Computed values

Formula  Space group  Case  Method  Remark  Result  experiment
ScBiCu₂Se₄  Fmm2  -  PET-OMat-S+D3(BJ) (machine-learned potential)  -  cell volume per atom 25.4 Å^3/atom  -
RuBa₂LiO₆  I4/mmm  constrained to the LiSr₂RuO₆ lattice  DFT (PBEsol)  -  Debye temperature ΘD from the average sound velocity 463.8 K  -
Sn₆AuPd₃  R3̄m  -  HSEsol  -  electronic density of states near the Fermi level (within about 0.2 eV) 0.281 states/eV per atom  -
CrAsS₄  -  ultrathin sheet  DFT (r2SCAN)  -  largest local magnetic moment (spin contribution) 2.521 Bohr magnetons  -
AuCrTe₄  P2/m  -  hybrid DFT (HSE06)  doubtful: it includes the strain energy of another functional's geometry  E_f -0.25 eV per atom  -
AlGaAu₂Y  P4/nmm  +1.6% (001) biaxial strain, out-of-plane dimension fixed  DFT (r2SCAN)  doubtful  E(ε) − E(0) 6.965 meV/atom  -
NiPtHf₂Si₂  R3m  -  PET-OMat-S (machine-learned potential)  -  wavenumber of the lowest-lying optical phonon at the Brillouin zone centre (negative if imaginary) 90.11 cm-1  -
CoNi3Cu4  P-4m2  -  PBEsol+DMFT  -  largest long-lived d-shell local moment in the paramagnetic state 1.407 Bohr magnetons; max. d-shell μ_inst 1.750 Bohr magnetons; quasiparticle mass renormalization 3.968  -
Y3PdZn2  P4/mmm  -  WC  doubtful: it includes the strain energy of another functional's geometry  E_f -0.55 eV per atom  -
AgLaS  P4/nmm  -  hybrid DFT (HSE06)  -  electronic density of states near the Fermi level (within about 0.2 eV) 0.136 states/eV per atom  -
PbAgNi₂  P4/mmm  -  MACE-MPA-0 (machine-learned potential)  -  polycrystalline transverse sound velocity 1.685 km s⁻¹; Debye temperature ΘD from the average sound velocity 225.2 K  -
Ba2TaPbO6  P4/mmm  -  DFT (r2SCAN)  -  bulk elastic modulus 125 GPa  -
CoCrF₆  R3̄  -  SevenNet-0 (machine-learned potential)  -  bulk elastic modulus 18 GPa  -
SnNiRhPrSb  P4/nmm  -  PBEsol+SOC  -  total magnetic moment per atom 0.45 μB/atom  -
Cd2Sn2SiO8  C2/m  at 5 GPa  DFT (r2SCAN)  -  theoretical band gap Eg 1.67 eV  -
AlPGeS  P3m1  constrained to the AlPSiS lattice  DD-RSH-CAM  -  theoretical band gap Eg 1.81 eV  -
MgCaLi₂Br₆  R3  -  vdW-DF  -  theoretical band gap Eg 4.40 eV  -
NiCoV₂Si₂  P4̄m2  -  mBEEF  -  electronic density of states near the Fermi level (within about 0.2 eV) 0.526 states/eV per atom; largest local magnetic moment (spin contribution) 0.638 Bohr magnetons  -
titanite-type CaGe₂O₅  C2/c  ε_biax = -1.2% in the (100) plane  DFT (r2SCAN)  -  cell volume per atom 11.2 Å^3/atom  unstrained CaGe2O5 (P1): volume 11.28 Å³/atom (diffraction)
ZnAg₄Sr  P6̄m2  -  hybrid DFT (HSE06)  -  c44 22.78 GPa; νH 0.311; aggregate compressional wave velocity VP 3.534 km s⁻¹; polycrystalline transverse sound velocity 1.851 km s⁻¹; Debye temperature ΘD from the average sound velocity 220.6 K  -
S  P2₁/c  at p = 1.5 GPa  GW (G0W0 from r2SCAN)  -  theoretical band gap Eg 3.62 eV  S (Fddd) at ambient pressure: band gap 2.5 eV
monoclinic NbAlO₄  -  -  r2SCAN+D3(BJ)  -  theoretical band gap Eg 4.05 eV  -
U₃O₈  Cmmm  starting from the C222 structure  rVV10+U  -  total magnetic moment per atom 0.18 μB/atom  -
Zn₃BeSSe₃  Cm  -  GLLB-SC  -  average electron effective mass 0.18 m0  -
Ti2PtAl3  P63/mmc  -  DFT (PBEsol)  -  lattice parameter a 5.142 Å; unit-cell parameter c 8.062 Å; theoretical density 6.688 g cm⁻³; nearest-neighbor distance averaged over all atoms 2.637 Å; distance from platinum to the closest atom in its first coordination shell 2.525 Å; maximum first-shell bond length around platinum 2.525 Å  -
ordered Hg₀.₅Mg₀.₅Se₀.₅Te₀.₅  R3m  -  DFT-LDA  -  E_f -0.55 eV per atom  -
Sn₂Ti₃Zr₃Si  P6̄2m  -  PET-OMat-S (machine-learned potential)  -  bulk elastic modulus 112 GPa  -
GaNiTi₄N₂  P6̄m2  -  PBEsol+DMFT  -  largest long-lived d-shell local moment in the paramagnetic state 0.119 Bohr magnetons; max. d-shell μ_inst 1.549 Bohr magnetons; quasiparticle mass renormalization 1.221  -
Na₃PS₄  Pmn2₁  constrained to the Na₃PSe₄ lattice  MS0  doubtful  hole effective mass (harmonic mean over directions) 3.206 m0  -
Zn₃SiS₂F₆  P3̄m1  -  MS0  -  hole effective mass (harmonic mean over directions) 3.113 m0  -
tetragonal CHN  I4mm  at 2 GPa  DFT-LDA  -  theoretical band gap Eg 5.48 eV  -
Ga5AlP5As  P3m1  -  mTASK  -  hole effective mass (harmonic mean over directions) 0.295 m0  -